{"formula": "LiRuPb2O6", "sg": "P21/c", "xc": "r2SCAN", "density of states within about 0.4 eV of the Fermi level [states/eV per atom]": 0.195, "spin polarisation near the Fermi level [%]": -10.91, "largest spin moment on one atom [μB]": 1.209}
{"formula": "rock salt tantalum monocarbide (001)", "sg": "Fm3̄m, no. 225", "case": "film 6.7 angstroms in thickness", "measured": "work function 4.3 eV ((001) face, experiment quoted from Aizawa)", "xc": "PBEsol", "work function [eV]": 3.59}